DFT results

When MoReS4 [P-6m2] is calculated with rev-vdW-DF2, the a is 3.164 angstrom, the cell parameter along the c axis is 12.18 angstrom, the crystal density is 6.455 g/cc and the mean nearest-neighbour (NN) spacing is 2.409 angstrom. We ran r2SCAN+rVV10 on scheelite-type WPbO4 and found that its ΔH_f is -2.11 eV per atom. In the lab, it shows a formation enthalpy of -1.937 eV/atom (298 K, Kubaschewski's thermochemical tables). When Ni2Lu Laves phase (ε_[001] = +1.6%, uniaxial) is calculated with PBE, the average DOS within approximately ±0.2 eV of the Fermi level is 0.685 states/eV per atom, the energy difference ΔE with respect to the unstrained lattice is 1.184 meV atom⁻¹ and the uniaxial normal stress (compression negative) is 1.790 GPa. When GeTiO3 [Pm-3m] is calculated with PBEsol, the bulk modulus B_0 is 197 GPa. We ran r2SCAN+rVV10 on Zn2Be [Amm2] and found that its average DOS within approximately ±0.2 eV of the Fermi level is 0.179 states/eV per atom. When half-Heusler ZnLiP is calculated with revPBE, the directionally averaged hole effective mass (harmonic mean) is 0.222 m0, the shear modulus (VRH average) is 48.40 GPa, the VRH Young's modulus is 114.7 GPa, the elastic stiffness constant C11 is 120.5 GPa and the elastic stiffness constant C12 is 30.58 GPa. We ran HSE06 on 3C-SiC (ε_biax = +1% in the (111) plane) and found that its calculated energy band gap is 2.20 eV. Measurements on unstrained SiC (cubic 3C zincblende, F-43m) find a band gap of 2.4 eV. When Re4SSe5Te2 [Pm] is calculated with LDA, the calculated energy band gap is 0.00 eV. When GaReCo2 [Fm-3m] is calculated with MS2, the average DOS within approximately ±0.2 eV of the Fermi level is 0.402 states/eV per atom, the mean magnitude of the group velocity on the Fermi surface is 2.844 10⁵ m/s, the spin polarisation of the electronic states near the Fermi level is 61.43 % and the maximum spin magnetic moment on a single atom is 1.401 Bohr magnetons. We ran PBEsol on Sn3C2Ge [I-4m2] and found that its V/N is 19.5 Å3/atom. When cubic BaTiO3 [Pm-3m] (-2.4% uniaxial strain along [111]) is calculated with GW (G₀W₀@PBE), the calculated lowest direct band-gap energy E_dir is 3.023 eV. In the lab, unstrained BaTiO3 (Pm-3m) shows a band gap of 3.41 eV (thermal gap from high-temperature equilibrium conductivity (above 600 C), conductivity minimum vs PO2). When NiFe3B4 [Imm2] (+2.4% biaxial strain in (010), no Poisson relaxation) is calculated with PBEsol, the magnetic moment is 0.44 μ_B/atom. When MoTiN2 [P4/mmm] is calculated with PBEsol, the V/N is 9.6 Å3/atom. We ran SevenNet-l3i5 (machine-learned potential) on LiBrF [I4/mmm] (remark: doubtful: it relaxed to a cell whose proportions differ from the given one's by over 8%) and found that its V/N is 17.3 Å3/atom. We ran PET-OMat-S (machine-learned potential) on ordered TaSi0.5Ge0.5 [Pmmm] and found that its bulk modulus B_0 is 164 GPa. We ran r2SCAN on ordered Ge0.3Si0.7 [Imm2] (ε_biax = -1.5% in the (001) plane) and found that its electron band mass is 0.25 m0. When K2ZnSiH8 [P3m1] (on the lattice of Ag2ZnSiH8) is calculated with optB88-vdW, the calculated lowest direct band-gap energy E_dir is 0.156 eV. When InBAsSb [R3m] is calculated with PET-MAD-S 1.6 (machine-learned potential) (remark: without LO-TO splitting), the highest-frequency Γ mode without LO–TO splitting is 613 cm^-1. We ran SCAN on RuCoNi [I4mm] and found that its average DOS within approximately ±0.2 eV of the Fermi level is 0.972 states/eV per atom, its mean magnitude of the group velocity on the Fermi surface is 3.762 10⁵ m/s, its spin polarisation of the electronic states near the Fermi level is -3.62 % and its maximum spin magnetic moment on a single atom is 1.846 Bohr magnetons. When AlYLa2O6 [P4/mmm] is calculated with PBEsol, the V/N is 13.2 Å3/atom. We ran rev-vdW-DF2 on wurtzite AlN (ε_biax = +3.6% in the (0001) plane) and found that its V/N is 11.1 Å3/atom. When unstrained AlN (P63mc) is measured, the volume is 10.43 Å³/atom (diffraction). When TaTiGe2Si2 [F222] is calculated with PET-MAD-S 1.6 (machine-learned potential), the ΔH_f is -0.39 eV per atom. We ran PBEsol on NiCuAl2 [P3m1] and found that its average DOS within approximately ±0.2 eV of the Fermi level is 0.427 states/eV per atom, its mean magnitude of the group velocity on the Fermi surface is 5.498 10⁵ m/s, its direction-averaged Drude plasma frequency is 6.161 eV, its unscreened plasma energy in the basal plane is 5.832 eV, its Drude ħω_p (c-axis component) is 6.773 eV and its orientationally averaged ρλ figure of merit is 9.504 10⁻¹⁶ Ω m². When BiAg2NaS4 [I-42m] is calculated with SevenNet-l3i5 (machine-learned potential), the lowest zone-center optical phonon frequency (negative if imaginary) is 14.32 cm^-1.